Ca3SiO4I2 (P-1) by r²SCAN → crystallographic density Dx 3.49 g/cc, cohesive energy Ec 5.33 eV/atom
silver indium disulfide (#33), H_{i} by r2SCAN+rVV10, against HSE06's band edges → donor CTL below the CB minimum 0.06 eV, Hi acceptor level above the VBM 1.55 eV, distance of the deepest charge transition level from the closer band edge 0.06 eV
GaTeCl(010) surface (#58) by r2SCAN+rVV10 → valence band maximum below the vacuum level 6.78 eV
WS2-based alloy (MoS2 fraction: 5%, dopant: Nb, doping level: 10^20.6/cm³, growth temp.: 1100 °C, anion share: 0.87) by HSE06 defect energies with mass action → log10 of the free hole concentration p in cm⁻³ 20.60, dopant supersaturation -0.0717 eV
+1%-strained surface of H3CO–Si–Si–Br dimers by VASP (PBE, initial state) → Si 2p XPS shift of the right-hand atom 0.57 eV
CoRhO2(OH)2 (#12) by r2SCAN+rVV10 → net magnetic moment μ 0.00 μB per atom
NbBrCl (F-43m) by HSE06+D3 → formation energy per atom -1.13 eV/atom
La2IrSn (#139) by r2SCAN+rVV10 → crystallographic density Dx 9.39 g/cc, energy relative to competing phases 306 meV/atom, cohesive energy Ec 5.44 eV/atom, total density of states (TDOS) at EF 0.75 per eV per atom
crystal of GaAs with zinc doping of 10^19.5 per cm³, thermally annealed at 400 °C following 750 °C growth at anion share 0.6 under hydrogen at 10^−1 bar by our DFT code (r2SCAN) (remark: in holes, at the solubility limit) → log10 of the maximum achievable doping in cm⁻³ 20.57
LiSb2AsO8 (#65) by HSE → calculated minimum direct energy gap 2.56 eV
Zr2Ga (#140) by r²SCAN → formation energy per atom -0.53 eV/atom; vs observed: formation enthalpy = -160 kJ/mol (give or take 0.022, by direct synthesis calorimetry)
U2O2TeS (#99) by r²SCAN → mean surface energy of the equilibrium morphology 0.57 J/m2, relative area of the most exposed facet family in the Wulff construction 53 %, Wulff shape flatness 2.89, elongation of the equilibrium crystal shape 1, Wulff shape sphericity Ψ 0.77, formation energy E_f of 5 nm NPs -2.494 eV/atom
CrOCl2 (#71) by r2SCAN+U+rVV10 → atomic volume 17.8 Å3/atom
ZrSnS4 (#164) by HSE → calculated band gap 1.76 eV
potassium bismuthate (#148) by r²SCAN → formation energy per atom -1.29 eV/atom
La2Ni3 (P-3m1), interstitial H by GGA-PBE → Eb of one added H atom 0.81 eV, ΔV on adding one H atom 0.2 Å3, total magnetic moment of the cell with one extra H atom relative to the pristine cell 0.00 μ_B
PtTe (#166) by r2SCAN+D4 → crystallographic density Dx 11.63 g/cc, total density of states (TDOS) at EF 0.444 per eV per atom
Nb4WTe2S2 (#8) by r2SCAN+rVV10 → net magnetic moment μ 0.00 μB per atom
crystal of ZnTe grown at anion share 0 and a temperature of 900 °C, with nitrogen doping of 10^16.5 per cm³ by VASP (PBEsol) → log10 of the free hole concentration p in cm⁻³ 17.82, acceptor level measured from the valence-band edge 0.0447 eV
Ce2N2BrCl (#99) by the Hubbard-I limit (on PBEsol, with multiplets scaled to measurement) → valence of the f ion in the Hubbard-I limit 4, Hubbard-I excitation energy for fⁿ → fⁿ⁺¹ + valence-band hole 0.4 eV
Cd2BeTe3 (#44) by HSE → calculated minimum direct energy gap 2.06 eV
TiCr3B4 (#8) by r²SCAN → maximum on-site magnetic moment 1.15 μ_B, saturation magnetization 0.00 T, spin polarization ratio at the Fermi energy (absolute value) 0.0 %, energy by which FM order is favored over the best competing order -8.2 meV per magnetic atom
delafossite AgLuO2 (R-3m) by r²SCAN → modulus of elasticity in shear 33 GPa, Young's modulus E 90 GPa
LiZrBi (P4/nmm) by r2SCAN+rVV10 → atomic volume 24.3 Å3/atom
NaCuO2 (Cmcm), ion: Na, by: vacancy by the learned potential PET-MAD (on structures that it relaxed and DFT didn't) → activation energy for Na vacancy hopping (machine-learned force field) 0.02 eV, 3D percolation barrier for sodium vacancy hopping, computed with a machine-learning force field (MLFF) 2.32 eV
WS2-based alloy (WSe2 fraction: 50%, dopant: Nb, doping level: 10^19.8/cm³, growth temp.: 900 °C, anion share: 0.7) by VASP (PBEsol with hybrid band edges) (remark: in holes, at the solubility limit) → log10 of the maximum achievable doping in cm⁻³ 20.48
LiThCu2P2(0001) surface (#164) by r²SCAN → E_surf 0.53 J/m2
CsPd3Pb5 (#191) by r²SCAN → formation energy per atom -0.26 eV/atom
Rh3TlC(100) surface (#221) by r²SCAN → non-dissociative H2 adsorption energy with the r2SCAN functional -0.35 eV
GaHf2N3 (#11) by r²SCAN → atomic volume 15.4 Å3/atom
pyrochlore calcium pyroantimonate by r²SCAN → calculated minimum direct energy gap 0.56 eV
alpha-pentalithium aluminate by r²SCAN → atomic volume 9.2 Å3/atom; vs observed: Li5AlO4 (Pmmn): volume = 9.35 Å³/atom (diffraction)